{"formula": "Ba2ZrTiO6 (barium zirconium titanium oxide)", "sg": "Fm-3m", "case": "under uniaxial strain of -0.5% in the [110] direction", "xc": "AM05", "strain energy [meV/atom]": 0.285, "uniaxial stress σ (positive in tension) [GPa]": -1.336}
{"formula": "WSO6", "sg": "P4mm", "xc": "DFT-LDA", "calculated band gap [eV]": 1.33}
{"formula": "InGaAlP3 (indium gallium aluminum phosphide)", "sg": "P3m1", "case": "biaxial ε∥ = -2%, (0001) plane", "xc": "PET-OMat-S (machine-learned potential)", "strain energy [meV/atom]": 9.031, "average in-plane stress (σxx + σyy)/2 (tensile > 0) [GPa]": -3.294}
{"formula": "YSc4In3N8 (yttrium scandium indium nitride)", "sg": "Pm", "case": "biaxial ε∥ = -1%, (001) plane", "xc": "revPBE", "effective mass of electrons [m0]": 0.42}
{"formula": "LiFe2ZnAs2 (lithium iron zinc arsenide)", "sg": "Pmma", "xc": "PET-OMAD-S (machine-learned potential)", "atomic volume [Å³ per atom]": 13.8}
{"formula": "ZrMoSi2 (zirconium molybdenum silicide)", "sg": "Pmm2", "xc": "r²SCAN", "density of states N(E) averaged over approximately EF ± 0.2 eV [states/eV per atom]": 0.454, "average vF [10⁵ m/s]": 5.499}
{"formula": "In5As4Sb", "sg": "I-4m2", "xc": "HSE", "calculated band gap [eV]": 0.31}
{"formula": "Cr2CuS2Te2", "sg": "Cm", "xc": "GGA-PBEsol", "minimum distance from Cu to its nearest neighbors [Å]": 2.173, "longest Cu bond length in the first coordination shell [Å]": 2.549}
{"formula": "Ba2ZrSnO6 (barium zirconium tin oxide)", "sg": "P4/mmm", "case": "biaxial ε∥ = -1.2%, (001) plane", "xc": "GGA-PBE", "calculated minimum direct band gap [eV]": 2.450, "measured": "unstrained BaZr0.5Sn0.5O3 (alloy, Pm-3m): band gap 4.2 eV (UV-vis diffuse reflectance at room temperature)"}
{"formula": "Cu2NiAg", "sg": "R3m", "xc": "MACE-MPA-0 (machine-learned potential)", "lowest Γ-point phonon frequency excluding acoustic modes (imaginary reported as negative) [cm-1]": 62.18}
{"formula": "zirconium(IV) oxide", "sg": "Pca21", "xc": "r²SCAN", "static k value": 25.8, "measured": "ZrO2 (phase not stated): static permittivity 25"}
{"formula": "ordered W0.75Mo0.25C", "sg": "Amm2", "xc": "GGA-PBE", "formation energy per atom [eV atom⁻¹]": -0.20}
{"formula": "Zn2Hg2S3Se", "sg": "P3m1", "xc": "AM05", "calculated minimum direct band gap [eV]": 0.178}
{"formula": "wurtzite cadmium(II) telluride", "case": "biaxial ε∥ = -3%, (0001) plane", "xc": "HSE06@PBE", "calculated band gap [eV]": 1.25, "measured": "CdTe (P63mc): band gap 1.47 eV (film, UV-Vis absorption)"}
{"formula": "InTe", "sg": "R3m", "xc": "SevenNet-l3i5+D3(BJ) (machine-learned potential)", "atomic volume [Å³ per atom]": 34.9, "measured": "InTe (Fm-3m): volume 29.22 Å³/atom (diffraction)"}
{"formula": "PdIrSi (palladium iridium silicide)", "sg": "Amm2", "xc": "revPBE", "remark": "doubtful: it includes the strain energy of another functional's geometry", "formation energy per atom [eV atom⁻¹]": -0.44}
{"formula": "NaSnN (sodium tin nitride)", "sg": "P63mc", "xc": "PBE+D2", "remark": "doubtful: it includes the strain energy of another functional's geometry", "formation energy per atom [eV atom⁻¹]": -0.31}
{"formula": "zinc-blende Si0.5Sn0.5", "xc": "r²SCAN", "longitudinal sound speed in the polycrystalline material [km s⁻¹]": 5.164, "transverse acoustic velocity vT in polycrystalline form [km s⁻¹]": 3.063, "θD from the mean sound velocity [K]": 335.6}
{"formula": "CsLiPb2Cl6 (cesium lithium lead chloride)", "sg": "P4/mmm", "case": "at p = 1.5 GPa", "xc": "PET-OMat-S (machine-learned potential)", "atomic volume [Å³ per atom]": 34.5}
{"formula": "W3Nb2C2N3", "sg": "P-6m2", "case": "biaxial ε∥ = +1%, (0001) plane", "xc": "r²SCAN", "density of states N(E) averaged over approximately EF ± 0.2 eV [states/eV per atom]": 0.235, "strain energy [meV/atom]": 5.226, "average in-plane stress (σxx + σyy)/2 (tensile > 0) [GPa]": 7.781}
{"formula": "TaNb2V3N6 (tantalum niobium vanadium nitride)", "sg": "Pm", "case": "under uniaxial strain of -2% in the [010] direction", "xc": "GGA-PBEsol", "density of states N(E) averaged over approximately EF ± 0.4 eV [states/eV per atom]": 0.170, "strain energy [meV/atom]": 6.650, "uniaxial stress σ (positive in tension) [GPa]": -11.27}
{"formula": "Al4GaPAs4", "sg": "R3m", "xc": "GFN1-xTB (tight binding)", "atomic volume [Å³ per atom]": 22.0}
{"formula": "monoclinic silver antimony disulfide", "sg": "C2/c", "case": "under uniaxial strain of -0.75% in the [001] direction", "xc": "r²SCAN", "hole conductivity effective mass (directional harmonic mean) [m0]": 1.263, "strain energy [meV/atom]": 0.159, "uniaxial stress σ (positive in tension) [GPa]": -0.269}
{"formula": "Pb2MgS2Se", "sg": "Imm2", "case": "biaxial ε∥ = -3%, (001) plane", "xc": "GGA-PBEsol", "remark": "doubtful: the gap is so narrow that the bands may be inverted", "hole conductivity effective mass (directional harmonic mean) [m0]": 0.268}
{"formula": "Ga2AlP3 (gallium aluminum phosphide)", "sg": "I-4m2", "case": "at p = 4 GPa", "xc": "PET-OMat-S (machine-learned potential)", "atomic volume [Å³ per atom]": 19.9}
{"formula": "InGaAlAs3 (indium gallium aluminum arsenide)", "sg": "P3m1", "xc": "PET-MAD-S 1.6 (machine-learned potential)", "atomic volume [Å³ per atom]": 24.7}
{"formula": "HfSSe", "case": "free-standing 2D crystal", "xc": "PW91", "valence band maximum below the vacuum level [eV]": 5.89}
{"formula": "scandium sesquioxide", "sg": "C2/m", "case": "at p = 4 GPa", "xc": "AM05", "enthalpy relative to the R-3c phase [meV/atom]": 47.44}
{"formula": "InGa2AlO6 (indium gallium aluminum oxide)", "sg": "R3", "xc": "PBE+D3", "remark": "doubtful", "hole conductivity effective mass (directional harmonic mean) [m0]": 1.648}
{"formula": "WCoCuAl intermetallic", "sg": "P4mm", "case": "under uniaxial strain of +2% in the [100] direction", "xc": "GGA-PBEsol", "calculated band gap [eV]": 0.00}
{"formula": "La2ScAl3O9 (lanthanum scandium aluminum oxide)", "sg": "Cmmm", "xc": "GGA-PBE", "effective mass of electrons [m0]": 0.94}
{"formula": "L10 CuAu", "case": "at p = 3 GPa", "xc": "GGA-PBE", "(ρλ)_c [10⁻¹⁶ Ω m²]": 9.062}